DFT results

tetragonal SiBC$_{2}$ in P$\bar{4}$m2 was studied in DFT (r2SCAN), where its shear modulus G equals 129 GPa and its Young modulus equals 331 GPa. tetragonal NaF$_{2}$ in I4/mmm was studied in hybrid DFT (HSE06), where its calculated minimum direct band gap equals 3.53 eV. hexagonal ZrBr$_{2}$ in P6$_{3}$/mmc (temperature: 900, bands: hse06, carriers: holes, doping: 19) was studied in strained cells' levels (r2SCAN, without spin-orbit coupling), where its hole deformation potential Ξ$_{h}$ equals 0.7 eV. Within r2SCAN's bands fitted to HSE06's (with spin-orbit coupling), NaLiTlSb in P4/nmm (temperature: 300, bands: hse06, doping: 19) is found to have a band gap E$_{g}$ used in the calculation (HSE06 including spin–orbit interaction, overlap counted as negative) of 0.41 eV. Within Slack's formula on r2SCAN's elastic constants, 2H-CuScO$_{2}$ in P6$_{3}$/mmc is found to have a lattice thermal conductivity at 300 K from the Slack model of 4.1 W/(m K). tetragonal Pt$_{2}$AgCd in I4/mmm was studied in DFT (r2SCAN), where its cell volume per atom equals 16.5 Å^3/atom. Li2CN2 in I4/mmm was studied in r2SCAN, of the electrons alone, at long wavelengths, where its birefringence Δn equals 0.412 and its refraction index equals 1.618. Within DFT (r2SCAN), the (10$\bar{1}$1) hexagonal BaGe$_{3}$ surface in P6$_{3}$/mmc is found to have an electron work function of 3.57 eV. Within DFT (r2SCAN), cubic NbW$_{3}$ in Fm$\bar{3}$m is found to have a net magnetic moment μ of 0.00 μB per atom. Within hybrid DFT (HSE06), trigonal ordered W$_{0.5}$Mo$_{0.5}$Se$_{0.5}$S$_{1.5}$ in P3m1 is found to have a calculated band gap of 1.06 eV. Within r2SCAN+U, monoclinic V$_{2}$W$_{3}$O$_{14}$ in P2$_{1}$/c is found to have a calculated density of 5.48 g/cm^3 and a formation energy ΔE$_{cp}$ relative to the most competing phases of 23 meV per atom. Within derived from displacements and Berry phases for the dielectric response (r2SCAN+U), orthorhombic CuCrO$_{4}$ in Cmcm is found to have a wavenumber of the lowest infrared-active vibration of 103 cm-1. monoclinic Gd$_{2}$W$_{2}$O$_{9}$ in P2$_{1}$/c was studied in DFT (r2SCAN), where its bulk modulus equals 132 GPa. Within DFT (r2SCAN), TlCu2AsS4 in Ama2 (temperature: 300) is found to have a phonon thermal conductivity along the c axis at 300 K from r2SCAN Boltzmann transport calculations of 0.54 W/(m K). Measurements on PtS2 (P-3m1) find a density of 7.85 g/cm³ (300 K) and a cohesive energy of 4.25 eV per atom (heats of formation). PtS2 in P63mc was studied in r2SCAN+rVV10, where its calculated density equals 7.43 g/cm^3, its formation energy ΔE$_{cp}$ relative to the most competing phases equals -95 meV per atom and its cohesive energy of the solid equals 4.53 eV/atom. alpha-Ta$_{2}$C was studied in DFT (r2SCAN), where its min ω$_{opt}$(Γ) equals 123 cm-1 and its frequency of the highest optical mode at q = 0 neglecting LO–TO splitting equals 653 cm-1. monoclinic NbTe$_{3}$I in C2/c was studied in r2SCAN+rVV10, where its calculated band gap equals 0.71 eV. Within r2SCAN+rVV10, the (101) monoclinic Sc$_{4}$Se$_{3}$S$_{2}$ surface in C2/m is found to have a surface energy of 0.71 J m⁻². tetragonal YbRuSi$_{3}$ in I4mm was studied in DFT (r2SCAN), where its ΔE$_{f}$ equals -0.60 eV/atom. Sm2O2(O2) in C2/m was studied in DFT (r2SCAN), where its ΔE$_{f}$ equals -3.15 eV/atom. orthorhombic CaPdO$_{3}$ in Cmcm was studied in DFT (r2SCAN), where its high-frequency dielectric constant ε$_{∞}$ (r2SCAN) equals 8.13. orthorhombic TiSnO$_{4}$ in Cmmm was studied in DFT (r2SCAN), where its shear modulus G equals 109 GPa and its Young modulus equals 280 GPa. Experimentally, Co3O4 (Fd-3m) has a formation enthalpy of -891 kJ/mol, or -1.32 eV/atom (298 K). cubic Co$_{3}$O$_{4}$ in Fd$\bar{3}$m was studied in r2SCAN+U, where its ΔE$_{f}$ equals -1.31 eV/atom. the (013) orthorhombic WNiB$_{2}$ surface in Pmma (NM calculation) was studied in DFT (r2SCAN), where its electron work function equals 4.75 eV. orthorhombic Na$_{2}$CuSb in Cmcm was studied in r2SCAN+rVV10, where its ΔE$_{f}$ equals -0.35 eV/atom. Within DFT (r2SCAN), rhombohedral BiAlSe$_{2}$ in R$\bar{3}$m is found to have a cell volume per atom of 25.1 Å^3/atom. Within hybrid DFT (HSE06), trigonal NaSbSe$_{2}$ in P3$_{1}$12 (carriers: both) is found to have a smallest HSE06 direct gap between the top two valence bands near the band edge of 0.01 eV and a maximum HSE06 carrier effective mass (electron or hole, any direction) of 2.21 m_0. tetragonal AgAlSi$_{2}$As$_{4}$ in I$\bar{4}$ (temperature: 300) was studied in Boltzmann equation in PET-MAD, on a structure that the potential relaxed and DFT didn't, where its proportion of lattice thermal conductivity due to interband phonon tunnelling at 300 K (Boltzmann transport, machine-learned interatomic potential) equals 1.36 %, its four-phonon scattering fraction for heat-carrying phonons at 300 K (BTE, MLIP) equals 12.9 %, its MFP below which phonons contribute 50% of κ$_{lat}$ at 300 K (ML potential, BTE) equals 86.3 nm, its lattice contribution to the a-axis thermal conductivity at 300 K (MLFF + BTE) equals 8.15 W/(m K), its κ$_{ph}$,b (300 K, MLIP + BTE) equals 8.15 W/(m K) and its κ$_{ph}$ ∥ c (300 K, BTE, ML potential) equals 5.90 W/(m K). Experimentally, MoTe2 (P63/mmc) has a density of 7.78 g/cm³ (hexagonal, powder, theoretical density from lattice constants). Within rev-vdW-DF2, 2H-MoTe$_{2}$ is found to have a calculated density of 7.66 g/cm^3 and a formation energy ΔE$_{cp}$ relative to the most competing phases of -77 meV per atom. In the lab, Cr2O3 (R-3c) shows a volume of 9.66 Å³/atom (diffraction). Within r2SCAN+U, Cr2O3 in Pbcn is found to have a cell volume per atom of 9.4 Å^3/atom. tetragonal Ho$_{14}$Ni$_{3}$Ga$_{3}$ in P4$_{2}$/nmc was studied in DFT (r2SCAN) (remark: 4f moments left out), where its net magnetic moment μ equals 0.00 μB per atom. tetragonal K$_{5}$Sr$_{2}$O$_{2}$ in P4/mmm was studied in DFT (r2SCAN), where its cell volume per atom equals 50.7 Å^3/atom.